DFT results

| crystal | space group | case | measured | method | remark | result |
|---|---|---|---|---|---|---|
| Sr5Ag | P4/mmm | - | - | PET-MAD-S 1.6 (machine-learned potential) | - | lowest q = 0 optical phonon frequency ν_opt (minus sign if imaginary) 34.24 1/cm |
| Rb2K2AgAuAs2 | Pm | - | - | revM11 | - | calculated smallest direct gap 5.850 eV |
| Mg4Pt2PdCu | R-3m | - | - | r2SCAN meta-GGA | - | bulk modulus K 111 GPa |
| HfTiCoSi2 | I-4m2 | - | - | HSE06 hybrid DFT | - | magnetic moment 0.43 μB per atom |
| C4H4GaI3N2 | P-1 | - | - | HSE06+D3(BJ) | - | calculated smallest direct gap 3.342 eV |
| InMoIr2 | P4/mmm | lattice fixed to that of MgMoIr2 | - | optB88-vdW | - | density of states within about 0.2 eV of the Fermi energy 0.453 states/eV per atom; mean carrier speed at the Fermi energy 6.318 10⁵ m/s |
| beta-Mn2V2O7 | - | - | Mn2V2O7 (alpha, triclinic, P-1): ordered moment = 5.19 μB (single crystal, for Mn, 4 K, single-crystal neutron diffraction refinement) | MN15 | - | maximum local spin moment 4.564 μB |
| Pt4In3Sn | I4/mmm | - | - | optPBE-vdW | - | density of states within about 0.2 eV of the Fermi energy 0.404 states/eV per atom |
| Sr3MgFe2O9 | P-3m1 | (0001) biaxial strain, ε_∥ = -4.5%, ε_⊥ = 0 | - | vdW-DF-C09 | - | maximum local spin moment 2.079 μB |
| Nb2TiTaC4 | P3m1 | - | - | RPA@r2SCAN | - | ΔH_f -0.18 eV atom⁻¹ |
| Mn16SnGe | C2/m | - | - | HSEsol | - | density of states within about 0.4 eV of the Fermi energy 0.519 states/eV per atom |
| Cd3Zn2Se4Te | Imm2 | - | - | Stillinger-Weber (force field) | - | lowest q = 0 optical phonon frequency ν_opt (minus sign if imaginary) 58.73 1/cm |
| MgMnRu4Ga2 | P4/mmm | P4/mmm configuration, 67% heteroatomic pairs | - | PET-OMat-S (machine-learned potential) | - | atomic volume 13.9 Å³ per atom |
| Cs2LiRhF6 | P-3m1 | - | - | SevenNet-l3i5 (machine-learned potential) | - | Voigt–Reuss–Hill shear modulus 5.13 GPa; aggregate Young's modulus Y (VRH) 14.20 GPa; elastic constant C11 35.36 GPa; elastic constant C12 15.23 GPa; elastic constant C13 6.42 GPa; elastic constant C33 56.88 GPa |
| MgCu2TiO4 | I-4 | - | - | MACE-MPA-0 (machine-learned potential) | - | Voigt–Reuss–Hill shear modulus 28.27 GPa; aggregate Young's modulus Y (VRH) 77.98 GPa; elastic constant C11 123.0 GPa; elastic constant C12 95.60 GPa; elastic constant C13 96.06 GPa; elastic constant C33 155.5 GPa |
| CCl3F3Si | C2/m | - | - | HSE06+D3 | without LO-TO splitting | highest optical phonon frequency at Γ 1217 1/cm |
| anorpiment (As2S3) | P-1 | - | - | rev-vdW-DF2 | - | electron band mass 0.61 m_e |
| Zr2NbB4 | Immm | - | - | DFT (PBEsol) | - | atomic volume 11.3 Å³ per atom |
| Zr2MnIr2CoAl2 | P-4m2 | - | - | MACE-MPA-0 (machine-learned potential) | - | elastic constant C44 99.98 GPa; VRH Poisson's ratio 0.328; polycrystalline P-wave velocity 5.117 km s⁻¹; polycrystalline shear wave velocity 2.587 km s⁻¹; θ_D^el 346.8 K |
| Ba3SrTa2O9 | P63/m | +0.8% biaxial strain in the (0001) plane | - | DFT (PBEsol) | doubtful | directional harmonic mean hole mass ⟨1/m_h*⟩⁻¹ 3.576 m_e |
| Ag8Al3Ga3 | Pm | Pm configuration, 58% heteroatomic pairs | - | DFT (PBEsol) | - | ΔH_f -0.04 eV atom⁻¹ |
| GaSeS | P-1 | - | - | rVV10 | - | lowest q = 0 optical phonon frequency ν_opt (minus sign if imaginary) 33.45 1/cm |
| Ba2MgWO6 | P4/mmm | P4/mmm order with 33% unlike pairs | - | DFT (PBEsol) | - | total energy with respect to the Fm-3m-ordered phase 194.9 meV per atom |
| FrK2AgAu2P2 | C2/m | - | - | DFT (PBEsol) | - | polycrystalline P-wave velocity 2.592 km s⁻¹; polycrystalline shear wave velocity 1.395 km s⁻¹; θ_D^el 154.3 K |